Computed values

Formula & Space group & System & Method & Remark & Result & experiment \\
\hline
ZrPt$_{2}$Se$_{4}$Te$_{2}$ & Cm, monoclinic & 2D slab, 1L & HLE17 & - & theoretical direct band gap 0.367 eV & - \\
Ge$_{2}$Rh$_{2}$Tb(100) & I4/mmm, tetragonal & 8.2-Å-thick slab & MACE-MPA-0 (machine-learned potential) & - & surface energy σ 1.37 J/m2 & - \\
BaSrCrO$_{4}$ & P2$_{1}$/m, monoclinic & (010) face, t$_{film}$ = 5.8 Å & r2SCAN & - & E$_{vac}$ − E$_{VBM}$ 3.34 eV & - \\
post-perovskite MgGeO3 & Cmcm & Si substituting for O (4-fold site), 1 in 30 & PBEsol & - & energy of substitution 7.94 eV & - \\
TiSnS$_{2}$Se$_{2}$ & Imm2, orthorhombic & Sb replacing Ti (Sb$_{\mathrm{Ti}}$), 1 out of 6 & optB88-vdW & doubtful: it includes the strain energy of another functional's geometry & energy of substitution 3.42 eV & - \\
Ag$_{6}$TeO$_{8}$ & R$\bar{3}$, rhombohedral & neutral O-site vacancy (V$_{\mathrm{O}}$) (next to 1 O), periodic cell with 30 atoms & HSE06 & - & electronic DOS in a window of about ±0.4 eV centered on the Fermi energy 0.331 states/eV per atom & - \\
Hf$_{2}$NiZnN & P4/nmm, tetragonal & (100) face, t$_{film}$ = 8.5 Å & PBEsol & - & work function 3.94 eV & - \\
MnCo$_{4}$ & I4/m, tetragonal & (110) face, t$_{film}$ = 11.6 Å & r2SCAN & - & magnetization M 2.20 μB/atom & - \\
NbVO$_{5}$ & P4/nmm, tetragonal & - & HSE06 & - & cell length a 6.745 Å; c 4.122 Å; mass density 3.964 g/cm^3; mean nearest-neighbor separation 1.710 Å; minimum interatomic distance 1.696 Å & - \\
CsCeS$_{2}$ & R$\bar{3}$m, rhombohedral & (11$\bar{2}$0) face, t$_{film}$ = 4.2 Å & r2SCAN & - & maximum local spin moment 0.980 Bohr magnetons & - \\
Mg$_{3}$YZn$_{3}$ & P6$_{3}$/m, hexagonal & (0001) face, t$_{film}$ = 6.8 Å & r2SCAN-L & - & electronic DOS in a window of about ±0.2 eV centered on the Fermi energy 0.642 states/eV per atom & - \\
ErCoGa5 & P4/mmm & neutral Ga vacancy (12-fold site), 28-atom cell & PBEsol & doubtful & electronic DOS in a window of about ±0.4 eV centered on the Fermi energy 1.093 states/eV per atom; net spin magnetic moment per cell 10.22 Bohr magnetons & - \\
CdZn3S3Se & P3m1 & neutral Cd vacancy, 32-atom cell, from the pure elements & TM & doubtful: it includes the strain energy of another functional's geometry & E$_{f}$ 3.32 eV & - \\
Pb$_{4}$SSe$_{3}$ & Imm2, orthorhombic & - & HSE06 & - & theoretical widest band gap in the vicinity of the Fermi level 0.641 eV; theoretical E$_{gap}$ (HOMO-LUMO) 0.641 eV & - \\
Ir$_{3}$ZnGa$_{2}$ & P4/mmm, tetragonal & - & r2SCAN+SOC & doubtful: it includes the strain energy of another functional's geometry & E$_{form}$ -0.39 eV/atom & - \\
CdZn$_{2}$Se$_{3}$ & P2$_{1}$/m, monoclinic & - & rVV10 & - & theoretical E$_{g}$ 0.97 eV & - \\
Ca$_{2}$Cu$_{4}$SiGe & P$\bar{3}$m1, trigonal & (10$\bar{1}$0) face, t$_{film}$ = 7.1 Å & r2SCAN & - & electronic DOS in a window of about ±0.2 eV centered on the Fermi energy 0.282 states/eV per atom & - \\
Ca2PbSnO6 & P21/c & (010) surface, 11.6 Å film & PBEsol & - & E$_{vac}$ − E$_{VBM}$ 6.22 eV & - \\
KInS$_{2}$ & Pna2$_{1}$, orthorhombic & - & r2SCAN & - & volume 28.6 A^3/atom & KInS2 (C2/c): volume 27.91 Å³/atom (diffraction) \\
MgMnIn$_{4}$Se$_{8}$ & R3m, rhombohedral & S replacing Se (S$_{\mathrm{Se}}$) (next to 3 In and 1 Mg), 1 out of 16 & r2SCAN+rVV10 & not the ground state & electronic DOS in a window of about ±0.4 eV centered on the Fermi energy 0.098 states/eV per atom; near-E$_{F}$ spin polarization 92.68 %; net spin magnetic moment per cell 9.971 Bohr magnetons; maximum local spin moment 4.499 Bohr magnetons & - \\
CaSn2Br6 & C2/m & sheet, 1 layer & rVV10 & - & E$_{vac}$ − E$_{VBM}$ 6.66 eV & - \\
BaSbO$_{2}$Cl & Cmcm, orthorhombic & (100) face, t$_{film}$ = 5.8 Å & HSE06 & - & theoretical E$_{g}$ 3.33 eV & - \\
Hg$_{2}$OCl & P$\bar{1}$, triclinic & N replacing O (N$_{\mathrm{O}}$), 1 out of 8 & HSE06 & - & theoretical widest band gap in the vicinity of the Fermi level 2.370 eV; theoretical E$_{gap}$ (HOMO-LUMO) 2.370 eV; net spin magnetic moment per cell 1 Bohr magnetons; maximum local spin moment 0.782 Bohr magnetons & - \\
V3Mo4 & R-3 & Re substituting for Mo (next to 2 Mo and 6 V), 1 in 16 & MS1 & doubtful: it includes the strain energy of another functional's geometry & energy of substitution -0.63 eV & - \\
Pt$_{6}$CuAgZn & Fmm2, orthorhombic & - & MACE-MPA-0 (machine-learned potential) & - & G$_{VRH}$ 62.74 GPa; aggregate Young's modulus Y (VRH) 169.7 GPa; maximum zone-centre vibrational frequency of the computational cell 188.1 1/cm; mixing enthalpy with respect to Fmmm Pt$_{6}$Cu$_{2}$Zn and Fmmm Pt$_{6}$Ag$_{2}$Zn 11.79 meV atom⁻¹; polycrystalline Poisson's ratio ν (Hill average) 0.352; longitudinal sound speed in the polycrystalline material 4.016 km/s & - \\
V$_{4}$AlSe$_{8}$ & F$\bar{4}$3m, cubic & (001) face, t$_{film}$ = 10.1 Å & PBEsol & - & work function 5.07 eV & - \\
InGaSb$_{2}$ & I$\bar{4}$2d, tetragonal & (110) face, t$_{film}$ = 6.7 Å & WC & - & electron affinity (EA) 4.35 eV & - \\
La$_{3}$YPt$_{8}$ & Cm, monoclinic & Hf replacing La (Hf$_{\mathrm{La}}$) (next to 4 La and 12 Pt), 1 out of 9 & PBEsol & doubtful: the average over energy may be far from the value at the Fermi level itself, and can even change the other way & electronic DOS in a window of about ±0.4 eV centered on the Fermi energy 0.517 states/eV per atom & - \\
C54-titanium disilicide & - & Ir replacing Si (Ir$_{\mathrm{Si}}$), 1 out of 24 & r2SCAN & - & energy of substitution 0.85 eV & - \\
SnSiGe$_{2}$ & C222, orthorhombic & Pb replacing Si (Pb$_{\mathrm{Si}}$) (site 2 of 2), doped with 8.33% lead & optB88-vdW & - & theoretical E$_{gap}$ (HOMO-LUMO) 0.017 eV & - \\
MnNiP & P4/nmm & (100) surface, 8.4 Å film & PET-OMat-S (machine-learned potential) & - & surface energy σ 1.61 J/m2 & - \\
In$_{2}$Ga$_{3}$AsSb$_{4}$ & Cm, monoclinic & neutral antisite Sb on the Ga sublattice (Sb$_{\mathrm{Ga}}$) (site 2 of 3), 30-atom host supercell, chemical potentials taken from the elemental phases & optPBE-vdW & doubtful: it includes the strain energy of another functional's geometry & E$_{f}$ 1.87 eV & - \\